Hf1 N2 Zr1 [P-6m2, no. 187], -1% biaxial strain parallel to (0001) by GGA-PBE (remark: doubtful) => mean Fermi velocity 4.797 10⁵ m/s
HgCl2, sheet by DFT-LDA => energy of formation -0.93 eV/atom
STO [Amm2, no. 38], under uniaxial strain of +3% in the [001] direction, other dimensions fixed by GGA-PBE => lowest optical phonon at the zone centre (negative if imaginary) 93.74 cm⁻¹, mean electronic relative permittivity 5.550, long-wavelength refractive index (mean over directions) 2.356; vs expt.: unstrained SrTiO3 (Pm-3m): refractive index 2.409 (single crystal, at 589 nm, Verneuil boule); unstrained SrTiO3 (perovskite, Pm-3m): electronic permittivity 5.2
Al2 Hf1 O6 Pb1 [R32, no. 155] by GGA-PBEsol => energy of formation -2.58 eV/atom
B1 In1 N1 P1 [P3m1, no. 156] by DFT-LDA => density of states within about 0.2 eV of the Fermi level 0.213 states/eV per atom, mean Fermi velocity 9.444 10⁵ m/s
C5 Ge1 Sn6 [R3, no. 146] by DFT-LDA (remark: doubtful: it includes the strain energy of another functional's geometry) => energy of formation 0.79 eV/atom
C2 Nb1 Si1 [P3m1, no. 156] by SevenNet-0 (machine-learned potential) => lowest optical phonon at the zone centre (negative if imaginary) 59.16 cm⁻¹
As2 Ga1 In1 [P3m1, no. 156], -0.75% biaxial strain parallel to (11-20) by GGA-PBEsol => volume 25.2 Å³/atom
Sb2Se2Te, sheet by MACE-MPA-0 (machine-learned potential) => energy of formation -0.23 eV/atom
α-sodium hydroxide, at 6 gigapascals by SevenNet-0 (machine-learned potential) => volume 9.1 Å³/atom; vs expt.: NaOH (P21/m) at ambient pressure: volume 10.98 Å³/atom (diffraction)
C1 Li1 [Immm, no. 71], (001)-plane biaxial strain: +4.5%, cell clamped out of plane by MACE-MPA-0 (machine-learned potential) (remark: without LO-TO splitting) => top optical phonon 1766 cm-1; vs expt.: unstrained C1 Li1 (Immm): highest zone-centre phonon 1872 cm⁻¹ (powder, Raman at room temperature)
Bi1 I1 La1 Na1 [P4/mmm, no. 123] by GGA-PBE => shear modulus (Hill average) 17.17 GPa, Young's modulus (Hill average) 43.54 GPa, elastic constant C11 59.03 GPa, elastic constant C12 33.73 GPa, elastic constant C13 10.26 GPa, elastic constant C33 58.43 GPa
La1 Li2 Pb1 [Fm-3m, no. 225] by GGA-PBEsol => density of states within about 0.2 eV of the Fermi level 0.384 states/eV per atom, mean Fermi velocity 5.942 10⁵ m/s, shear modulus (Hill average) 29.60 GPa, Young's modulus (Hill average) 72.03 GPa, elastic constant C11 82.77 GPa, elastic constant C12 22.15 GPa
B1 indium nitride by MACE-MPA-0 (machine-learned potential) => shear modulus (Hill average) 94.10 GPa, Young's modulus (Hill average) 238.5 GPa, elastic constant C11 275.3 GPa, elastic constant C12 118.7 GPa, elastic constant C44 106.4 GPa
Mo1 S3 Te1 W1 [P3m1, no. 156] by PBE+D3(BJ) => volume 18.9 Å³/atom
Ga1 In4 Sb5 [I-4m2, no. 119] by DFT-LDA => energy of formation -0.11 eV/atom
Ag1 As2 Au1 Mn2 [P-4m2, no. 115] by SevenNet-l3i5 (machine-learned potential) => volume 17.6 Å³/atom
Se1 Sn1 Te1 Zn1 [Pm, no. 6], -3% biaxial strain parallel to (001) by r²SCAN => volume 28.8 Å³/atom
monoclinic Ba2BiTaO6 by MACE-MPA-0 (machine-learned potential) => energy relative to the Amm2 structure -86.52 meV/atom
Cu7 In1 O4 [P2/m, no. 10], [001] axis strained uniaxially by +3% by GGA-PBE => volume 14.7 Å³/atom
TlAlO2 [Fd-3m] by PW91 => volume 16.6 Å³/atom; vs expt.: TlAlO2 (R-3m): volume 14.90 Å³/atom (diffraction)
Co1 Hf1 Ni1 Si2 [I-4m2, no. 119] by GGA-PBEsol => volume 13.2 Å³/atom
cubic KTO, [111] axis strained uniaxially by -3% by rVV10 => energy relative to the unstrained cell 9.631 meV/atom, uniaxial stress, positive in tension -7.761 GPa
C2 Nb1 Ta1 [P-3m1, no. 164] by r²SCAN => volume 11.8 Å³/atom